Calculated properties

compound  space group  case  method  remark  atomic volume [A^3/atom]  measured
ε-FeSi  -  pressurized to 1.5 GPa  PET-OMAD-S (machine-learned potential)  -  10.6  -
zinc-blende ZnSe  -  pressurized to 1 GPa  PET-OMat-S (machine-learned potential)  -  23.2  ZnSe (F-43m) at ambient pressure: volume = 22.55 Å³/atom (diffraction)
NaCl-type InTe  -  -  CHGNet 0.3.0 (machine-learned potential)  -  31.1  volume = 29.22 Å³/atom (diffraction)
Li  Im3̄m  (001) biaxial strain, ε = -1.6%  LDA  -  18.8  unstrained Li (Im-3m): volume = 21.05 Å³/atom (20 K, diffraction)
vacancy-ordered double perovskite Cs₂WCl₆  -  -  PBE  -  33.3  volume = 29.87 Å³/atom (293 K, diffraction)
zinc-blende GaP  F4̄3m  (001) biaxial strain, ε = -1.2%  SCAN  -  20.0  unstrained GaP (F-43m): volume = 20.24 Å³/atom (diffraction)
ordered Sc₀.₅Ga₀.₅N  P3m1  -  LDA  -  12.5  -
Ru4 Sc1 Zr3  Im3̄m  -  PBEsol  -  16.6  -
CsCl-type SbIn  Pm-3m  -  r2SCAN  -  26.9  SbIn (F-43m): volume = 33.98 Å³/atom (diffraction)
Hg1 S1 Se1 Zn1  R3m  -  Stillinger-Weber (force field)  -  23.8  -
B32 LiGa  -  -  MACE-MPA-0 (machine-learned potential)  -  15.2  volume = 14.67 Å³/atom (diffraction)
Cd1 Cl2  Pnnm  -  LDA  -  23.5  Cd1 Cl2 (R-3m): volume = 24.94 Å³/atom (diffraction)
Ca1 Cl2  Fm3̄m  -  PET-OMat-S (machine-learned potential)  -  25.6  Ca1 Cl2 (Pnnm): volume = 28.09 Å³/atom (diffraction)
N2 Si1 Zn1  P3m1  pressurized to 1.5 GPa  PET-OMAD-S+D3(BJ) (machine-learned potential)  -  10.2  -
Al1 Mo2 Nb1  P4/mmm  -  r2SCAN  -  16.1  -
Al2NP  Pmc21  -  PBEsol  -  14.7  -
ordered GeS₀.₅Te₀.₅  R3̄m  -  PBEsol  -  22.2  -
Zn2SeTe  P-4m2  -  MACE-MPA-0 (machine-learned potential)  -  26.7  -
CaCN2  R-3m  -  r2SCAN  -  14.5  volume = 14.54 Å³/atom (diffraction)
C3 Ca1 Mg2 N6  C2/m  -  LDA  -  11.4  -
Rh1 Ru1  P3̄m1  -  r2SCAN  -  13.6  -
I1 Li1  Fm3̄m  -  PBEsol  -  25.7  volume = 27.00 Å³/atom (diffraction)
C2 Ta1 Zr1  P4/mmm  superlattice with a 1 + 1 repeat  PBEsol+SOC  -  11.7  -
CdHgZnTe3  P3m1  -  PBEsol  -  32.2  -
Al1 Cu1  Pm3̄m  -  r2SCAN  -  12.9  Al1 Cu1 (C2/m): volume = 14.03 Å³/atom (diffraction)
rock-salt CaS  Fm-3m  +1.2% uniaxial strain along [001]  PBE+D3(BJ)  -  22.5  unstrained CaS (Fm-3m): volume = 23.03 Å³/atom (diffraction)
hexagonal close-packed Sr  -  -  PBE  -  55.3  Sr (Fm-3m): volume = 56.32 Å³/atom (diffraction)
ordered Ge₀.₅Si₀.₅O₂  I4̄  -  rigid-ion Morse (force field)  doubtful  18.9  -
hcp La  -  -  PBE  -  37.8  La (Fm-3m): volume = 37.13 Å³/atom (diffraction)
ordered CdTe₀.₇₅Se₀.₂₅  P4̄3m  -  bond-order (force field)  -  32.3  -
zinc-blende GaAs  F-43m  -  PBEsol  -  22.7  volume = 22.59 Å³/atom (diffraction)
In3 N2 P1  P3m1  -  r2SCAN  -  18.6  -